First-principles data

Task: estimate the DFT-HSE06 result for TlBC4N4 (C2/c).
Answer: lattice parameter a 7.233 angstrom and lattice parameter c 14.84 angstrom

Q: What does DFT-HSE06 give for an I substitutional on Se in Zn3Se2Te (Imm2) (site fraction 1/10) (remark: doubtful: it includes the strain energy of another functional's geometry)?
A: The energy of substitution is 2.27 eV.

Q: What does DFT-r2SCAN give for Pt2Y3Si3 (Cmcm)?
A: The lattice parameter a is 4.267 angstrom, the unit cell dimension b is 10.33 angstrom and the lattice parameter c is 14.21 angstrom.

Task: estimate the DFT-PBEsol result for a Pb substitutional on Sn in SnIn4Ag3 (P3m1) (site fraction 1/4) (remark: doubtful).
Answer: energy of substitution 0.15 eV

Q: What does r2SCAN+rVV10 give for Ni2Co5Fe (I4/mmm)?
A: The net spin moment is 1.68 μ_B/atom.

As measured, bulk CrBaO4 (Pnma) has a band gap of 2.63 eV (powder, UV-visible diffuse reflectance).
Q: What does SCAN+rVV10 give for the CrBaO4(110) surface (I41/amd) (film thickness 8.3 Å)?
A: The calculated band gap is 2.84 eV.

Q: What does DFT-r2SCAN give for Ag substituting for Cd (site 2 of 6) in Cd3ZnS3Te (P1) (1 in 12) (remark: doubtful)?
A: The energy of substitution is 1.44 eV.

Task: estimate the r2SCAN+SOC result for a Ge substitutional on Sb in Ga3Ti7Hf3Sb3 (P-62m) (site fraction 1/6).
Answer: electronic density of states near the Fermi level (within about 0.4 eV) 0.672 states/eV per atom

Task: estimate the HSE12s result for RhLaMgSi2 (I-4m2).
Answer: electronic density of states near the Fermi level (within about 0.4 eV) 0.343 states/eV per atom

Q: What does TASK give for HgLiFrSe2 (I-4m2)?
A: The electron band mass is 0.22 m_0.

Q: What does HISS give for the α-VAgO3(001) surface (film thickness 5.3 Å)?
A: The calculated direct gap E_g,dir is 4.057 eV.

Task: estimate the MACE-MPA-0 (machine-learned potential) result for Co6PtFe2 (C2/m).
Answer: enthalpy of formation -0.01 eV atom⁻¹

Q: What does DFT-HSE06 give for a neutral Sr monovacancy in In2AgSr (Cmcm) (cell size N_atoms = 32)?
A: The electronic density of states near the Fermi level (within about 0.4 eV) is 0.348 states/eV per atom.

Q: What does DFT-PBEsol give for the SnPb2Mg2S5(11-20) surface (R3m) (film thickness 7.9 Å) (remark: doubtful: the cells may differ in a second way, such as a distortion that only some of them made, so their differences needn't come from the stated change)?
A: The ionization energy is 4.88 eV.

Task: estimate the DFT-PBEsol result for Au2In3P5 (C2/m).
Answer: enthalpy of formation 0.05 eV atom⁻¹

Q: What does DFT-HSE06 give for the PtK2H4(100) surface (P42/mnm) (film thickness 5.6 Å)?
A: The EA is 1.25 eV.

Task: estimate the DFT-HSE06 result for a (11-20)-oriented slab of GaAuZr (thickness t ≈ 9 Å).
Answer: electronic density of states near the Fermi level (within about 0.2 eV) 0.528 states/eV per atom

Q: What does DFT-r2SCAN give for PdRhLaSi2 (I-4m2)?
A: The electronic density of states near the Fermi level (within about 0.4 eV) is 0.692 states/eV per atom.

Q: What does DFT-PBEsol give for a neutral Sc monovacancy in HfSc2Mg (P4/mmm) (cell size N_atoms = 48)?
A: The electronic density of states near the Fermi level (within about 0.4 eV) is 1.075 states/eV per atom.

Task: estimate the DFT-r2SCAN result for NbK3O2SeS (Cm).
Answer: enthalpy of formation -1.94 eV atom⁻¹

Q: What does DFT-HSE06 give for the SnCu2Tl2Se4(110) surface (Fmm2) (film thickness 16.0 Å) (remark: doubtful: the cells may differ in a second way, such as a distortion that only some of them made, so their differences needn't come from the stated change)?
A: The calculated direct gap E_g,dir is 1.511 eV.

Q: What does DFT-r2SCAN give for ZnIr2Hf (Fm-3m)?
A: The enthalpy of formation is -0.80 eV atom⁻¹.

Task: estimate the DFT-PBEsol result for the AlCu2Sc3(101) surface (P4/mmm) (film thickness 9.2 Å).
Answer: electronic density of states near the Fermi level (within about 0.2 eV) 1.161 states/eV per atom

Task: estimate the DFT-PBEsol result for the (11-20) surface of ZnReF6 (R-3) (5.2 Å film).
Answer: surface formation energy 0.69 J/m²